Calculated properties

According to r²SCAN+D3(BJ)+SOC, VNb2CN2 [I4/mmm] has a V/N of 10.3 A^3/atom.
According to PBE+D3, AsBIn2P2 [I-4m2, no. 119] has a V/N of 21.4 A^3/atom.
At the DFT-PBE level, BeTe2Zn [P-4m2, no. 115] shows a V/N of 25.9 A^3/atom.
According to DFT (LDA), LaO2Rb [R-3m, no. 166] has a V/N of 18.7 A^3/atom. As measured, it has a volume of 19.82 Å³/atom (diffraction).